PBEsol gives TaSi [Cmcm] a density of electronic states g(E) within roughly 0.2 eV on either side of the Fermi level of 0.515 states/eV per atom. PBEsol predicts that K₂ZnSiTe₄ [I4̄2m] (remark: doubtful) has a static dielectric constant κ of 11.0. HSE06 gives rock-salt InTe a computed band gap of 0.00 eV. As measured, InTe (tetragonal TlSe-type, I4/mcm) has a band gap of 0.4 eV (77 K, scanning tunnelling spectroscopy). r2SCAN-L gives InNbCu₄ [F4̄3m] (remark: doubtful) a volume of 14.2 Å^3/atom. HSE06 predicts that CuZn₂GaTe₄ [I4̄2m] (-1.6% (100) biaxial strain) has a computed band gap of 1.72 eV. PBEsol predicts that TaNb3Pt [Cm] has a volume of 17.0 Å^3/atom. optB88-vdW predicts that Ti₂Se [P6₃/mmc] has a density of electronic states g(E) within roughly 0.2 eV on either side of the Fermi level of 0.704 states/eV per atom. HSE06 gives Rb₂NaTa₃O₉ [P3̄m1] (keeping the K₂NaTa₃O₉ lattice) an average nearest-neighbour interatomic distance of 2.147 Å and an avg. NN distance at the Rb site (12 neighbors) of 2.816 Å. HSE06 gives SrCoO6I [P312] (on the lattice of SrRhO6I) a lowest optical phonon frequency at Γ (imaginary shown as negative) of 113.3 1/cm. HSE06 gives InNiF₆ [R3̄] (+3% uniaxial strain parallel to [0001]) (remark: doubtful: the run may have ended in a false, metastable or unconverged electronic or spin state) a computed band gap of 1.95 eV. r2SCAN+SOC gives BeCuAgGeS₄ [I4̄] a formation energy of -0.53 eV/atom. evGW@r2SCAN predicts that RbIn2ClBr2 [I4/mmm] has a computed band gap of 3.25 eV. HSE06 gives BaTa₂O₆ [Pbam] a volume of 13.9 Å^3/atom. LDA gives ordered Ga₀.₅Al₀.₅As₀.₇₅Sb₀.₂₅ [Fmm2] a computed band gap of 0.57 eV. MS-B86bl predicts that SrCu₂Al₃ [P6/mmm] has a density of electronic states g(E) within roughly 0.2 eV on either side of the Fermi level of 0.310 states/eV per atom. r2SCAN predicts that CoIrGe₂ [Pmc2₁] (remark: doubtful: the average over energy may be far from the value at the Fermi level itself, and can even change the other way) has a density of electronic states g(E) within roughly 0.2 eV on either side of the Fermi level of 0.388 states/eV per atom. r2SCAN+D3(BJ) gives Sr2AuP [R3m] (remark: doubtful: it includes the strain energy of another functional's geometry) a ΔE (vs. Fm3̄m phase) of 62.14 meV/atom. vdW-DF3-opt2 gives HgSe [P4₂/mnm] a computed band gap of 0.00 eV. Experiment gives HgSe (F-43m) a band gap of 0.0 eV (zero-gap material). GFN1-xTB (tight binding) gives In₅GaP₅As [P3m1] (-1% (112̄0) biaxial strain) a volume of 25.7 Å^3/atom. r2SCAN+D4 gives Ba₂SrO₃ [Immm] (remark: doubtful) a hole effective mass (harmonic mean over directions) of 0.966 m_0. MACE-MPA-0 (machine-learned potential) gives YHfInGa [F4̄3m] a lowest optical phonon frequency at Γ (imaginary shown as negative) of 87.85 1/cm. SevenNet-l3i5 (machine-learned potential) gives BaTiIrGa [F4̄3m] (remark: without LO-TO splitting) a highest optical phonon frequency at Γ of 214 1/cm. PET-OMat-S (machine-learned potential) gives ScAlGa [Cmcm] a B_0 of 80 GPa. HSE06 gives Co4S3OCl4 [P3m1] (on the lattice of Ir4S3OCl4) a computed E_g^dir of 2.004 eV and a maximum spin magnetic moment on a single atom of 0.155 Bohr magnetons. Stillinger-Weber (force field) predicts that ordered Cd₀.₅Hg₀.₅S₀.₇₅Se₀.₂₅ [Amm2] has a Hill-averaged shear modulus G_H of 30.12 GPa, a VRH Young's modulus of 77.67 GPa, a Poisson's ratio (Voigt–Reuss–Hill average) of 0.289, an isotropic aggregate V_P of 3.961 km s⁻¹, an aggregate shear-wave velocity V_S of 2.157 km s⁻¹ and a θ_D from elastic constants of 242.8 K. PBEsol gives Ca₆SeTe₂S₃ [C2] (remark: doubtful) an electron effective mass m* of 0.39 m_0. PBEsol predicts that ordered Ba₀.₂₅Sr₀.₇₅ClI [I4mm] (keeping the BaSr₃Cl₄Br₄ lattice) has a lowest optical phonon frequency at Γ (imaginary shown as negative) of 34.56 1/cm, an average electronic part of the relative permittivity of 3.978, a directionally averaged long-wavelength refractive index of 1.995 and a birefringence (n_e − n_o) of -0.075. PBEsol gives CaCuAgSi₂ [I4̄m2] a lowest optical phonon frequency at Γ (imaginary shown as negative) of 106.0 1/cm, a ρ_ab (phonon-limited, 300 K) of 9.699 micro-ohm cm, a c-axis electron-phonon resistivity at 300 K of 6.499 micro-ohm cm, a λ of 0.225 and an electron MFP at 300 K of 17.25 nm. PBEsol gives Cs₂MgPbSe₃S [Cm] (remark: doubtful) an average electronic part of the relative permittivity of 5.789 and a directionally averaged long-wavelength refractive index of 2.406. HSE12s+SOC gives Li₂InBS₄ [I4̄] a computed E_g^dir of 4.153 eV. PBEsol gives InGaZnO₄ [R3m] (+0.75% uniaxial strain parallel to [11̄00]) a strain energy of 0.321 meV/atom and a uniaxial tensile stress (negative in compression) of 1.169 GPa. HSE06 gives LaIrPt [Imma] a computed band gap of 0.00 eV.